DFT results

Crystal	Symmetry	System	Method	Remark	Result	observed
Na8SF6	R-3	-	PBEsol	-	formation enthalpy -2.3 eV/atom	-
Mg2SSe	No. 115	-	PET-MAD-S 1.6 (machine-learned potential)	-	mean atomic volume 24 Å^3/atom	-
In2Ga2N3As	No. 25	-	r2SCAN	-	lowest zone-centre optic mode frequency (negative when imaginary) 63.34 cm^-1	-
Pb2ZrHfO6	No. 160	-	PBEsol	-	average electron effective mass 0.35 m_0	-
HgSnSTe	C2/m	on the lattice of PbSnSTe	PBEsol	without LO-TO splitting	maximum zone-center phonon frequency (no LO-TO splitting) 147 cm^-1	-
MgCd2Te3	No. 36	-	HSE06	-	lowest zone-centre optic mode frequency (negative when imaginary) 32.63 cm^-1	-
Sc3Ni6ZnIn2	No. 71	-	r2SCAN+rVV10	-	excess enthalpy over a mechanical mixture of Fm-3m ScNi2In and Fm-3m ScNi2Zn 7.541 meV atom⁻¹	-
BaHfSe3	No. 167	-	MACE-MPA-0 (machine-learned potential)	-	c11 89.74 GPa; c12 53.58 GPa; c13 37.93 GPa; c33 73.27 GPa; c44 -10.94 GPa	-
BeMg3SeTe3	Cm	-	PBEsol	-	static relative permittivity 9	-
La2AgF8	No. 12	-	r2SCAN	-	mean density of states in a window of roughly ±0.4 eV centred on E_F 0.248 states/eV per atom	-
Lu2Si2O7	No. 227	-	OFR2	-	average electron effective mass 1.16 m_0	-
CsMg4PAs2	P4/mmm	-1% biaxial strain in the (100) plane	vdW-DF3-opt1	-	energy difference ΔE with respect to the unstrained lattice 1.218 meV atom⁻¹; mean biaxial stress (tension positive) -0.751 GPa	-
MgIn2ZrN4	No. 121	-	PET-OMat-S (machine-learned potential)	-	formation enthalpy -0.6 eV/atom	-
RbKO	No. 131	-	PET-OMAD-S+D3(BJ) (machine-learned potential)	-	mean atomic volume 22 Å^3/atom	-
CuHg2AlSe4	No. 121	-	PBEsol	without LO-TO splitting	maximum zone-center phonon frequency (no LO-TO splitting) 330 cm^-1	-
Zn4AuCu	No. 123	-	HSE06	-	mean density of states in a window of roughly ±0.2 eV centred on E_F 0.177 states/eV per atom	-
FrTl2NbS4	No. 121	-	r2SCAN+D3(BJ)-ATM	doubtful: it includes the strain energy of another functional's geometry	formation enthalpy -1.0 eV/atom	-
ScGaN2	No. 8	-1% uniaxial strain along [010]	PET-OMAD-S (machine-learned potential)	-	mean atomic volume 12 Å^3/atom	-
BaMgBiF	P4/nmm	-2% biaxial strain in the (001) plane	PET-MAD-S 1.6 (machine-learned potential)	-	mean atomic volume 26 Å^3/atom	-
MgHgSi2P4	I-4	-	AM05	-	mean atomic volume 21 Å^3/atom	-
LaRhGa6	No. 123	-	optB88-vdW	-	mean density of states in a window of roughly ±0.2 eV centred on E_F 0.353 states/eV per atom	-
MgZnS2	No. 115	-	r2SCAN	-	ΔE relative to R3m -2.72 meV atom⁻¹	-
ZnAg6Al	No. 187	on the lattice of MgAg6Al	HISS	-	calculated VBM–CBM gap 0.0 eV	-
famatinite Cu3SbS4	I-42m	-	PET-MAD-S 1.6 (machine-learned potential)	-	mean atomic volume 19 Å^3/atom	volume = 19.49 Å³/atom (diffraction)